formula, symmetry, case, experimental value, method, remark, result
willemite-II Si3N4, I-43d, +0.75% uniaxial strain along [111], "Si3N4 (amorphous): electron mass = 0.5 m_e (film, approximate value)", DFT (PBEsol), "doubtful: the k-points may have missed a band edge, or a crossing of bands", effective mass of electrons 0.70 m_0
Hf₂S₃Te₃V, "Cm, No. 8", -, -, rev-vdW-DF2, doubtful, volume per atom 24.0 Å³ per atom
TiPd₄AlI₂ (titanium palladium aluminum iodide), "Imm2, No. 44", "+2.4% biaxial strain in (001), no Poisson relaxation", -, PBE+D3(BJ), -, electronic DOS in a window of about ±0.2 eV centered on the Fermi energy 0.678 states/eV per atom; strain-induced change in total energy 8.174 meV per atom; mean in-plane stress σ∥ (positive = tensile) 2.653 GPa
HfTi₂MoO₈ (hafnium titanium molybdenum oxide), "Cmmm, No. 65", -, -, DFT (PBE), -, magnetic moment per atom 0.16 μB/atom
sodium tetrachloroindate, "R3̄m, No. 166", -, -, WC, -, calculated direct band gap 2.340 eV
elpasolite cesium sodium indium chloride, -, -, -, DFT (PBEsol), -, volume per atom 28.8 Å³ per atom
hcp Pd, P63/mmc, -, "Pd (fcc, Fm-3m): bulk modulus = 180.8 GPa", DFT (PBE), -, incompressibility 165 GPa
demicheleite-(Cl) (bismuth sulfochloride), -, -1.5% uniaxial deformation along [010], -, PBEsol+D3(BJ), -, effective mass of electrons 0.75 m_0
barium manganese arsenide, "I4/mmm, No. 139", -0.5% equibiaxial strain in (001), -, DFT (LDA), -, magnetic moment per atom 0.00 μB/atom
SnPtS₄ (tin platinum sulfide), -, "free-standing 2D crystal, keeping the SnPtSe₄ lattice", -, DFT (PBEsol), -, electron affinity 4.96 eV
BrClK₂, "R3̄m, No. 166", -3% equibiaxial strain in (0001), -, MACE-MPA-0+D3(BJ) (machine-learned potential), -, volume per atom 32.1 Å³ per atom
Br₂ClCsPb, "P4/mmm, No. 123", -1.6% equibiaxial strain in (100), "unstrained Br2ClCsPb (alloy, Pnma): band gap = 2.59 eV", PBEsol0, -, calculated direct band gap 2.983 eV